Simulation summary

Formula	Symmetry	Case	measured	Theory	Remark	Result
ZrNbGe₂Sb₂	P4mm, No. 99	-	-	BEEF-vdW	-	formation energy -0.42 eV atom⁻¹
CaPtAs	P6̄m2, No. 187	-	CaPtAs (I41md): band gap 0 eV (a metal, no gap)	HSEsol	-	calculated band-gap energy 0.00 eV
ZnPbSSe	P6̄m2, No. 187	-	-	r²SCAN+rVV10	-	calculated band-gap energy 0.37 eV
CdAl2Se4	Cccm	-	CdAl2Se4 (I-4): volume 25.20 Å³/atom (diffraction)	DFT-r2SCAN	-	volume 24.4 A^3/atom
Li₂LaAlO₄	I4̄2m, No. 121	biaxially strained by +2.4% in the (110) plane	-	DFT-r2SCAN	-	unit-cell edge length a 5.205 angstrom; cell parameter along the c axis 6.819 angstrom; volumetric mass density 4.386 g/cm^3; mean nearest-neighbour (NN) spacing 1.909 angstrom; distance from lanthanum to the closest atom in its first coordination shell 2.406 angstrom; distance from La to its farthest first-shell neighbor 2.889 angstrom
TiZn	P4/nmm, No. 129	cell parameters taken from TiAg	-	HISS	without LO-TO splitting	highest optical phonon frequency at Γ 222 cm-1
tetragonal magnesium fluoride	-	under +4.5% shear between [001] and [110]	-	optB88-vdW	-	strain energy 3.724 meV atom⁻¹; shear stress component 2.389 GPa
Mg₄Zn₃In	P4/mmm, No. 123	-	-	DFT-HSE06	-	B0 47 GPa
La₂InGe	P4/mmm, No. 123	-	-	DFT-PBEsol	-	N(E) within ~0.2 eV of EF 0.691 states/eV per atom; mean Fermi velocity ⟨vF⟩ 3.629 10⁵ m/s; Voigt–Reuss–Hill shear modulus 30.44 GPa; isotropic Young's modulus in the Voigt–Reuss–Hill (VRH) scheme 78.36 GPa; elastic stiffness constant C11 99.99 GPa; elastic stiffness constant C12 50.41 GPa
MgPdNiIn	F4̄3m, No. 216	-	-	SOGGA11	-	lowest zone-center optical phonon frequency (negative if imaginary) 105.5 cm-1
Sr₂BeP₂	Cmc2₁, No. 36	-	-	DFT-PBEsol	-	calculated band-gap energy 0.00 eV
SrPb₄S₅	Immm, No. 71	-	-	DFT-PBEsol	-	direction-averaged hole mass mh (harmonic mean) 0.196 m0; Voigt–Reuss–Hill shear modulus 31.61 GPa; isotropic Young's modulus in the Voigt–Reuss–Hill (VRH) scheme 80.43 GPa; Γ-point frequency of the computational cell's topmost phonon branch 235.6 cm-1; Poisson's ratio (Hill) 0.272; longitudinal sound velocity vl (polycrystalline) 3.827 km/s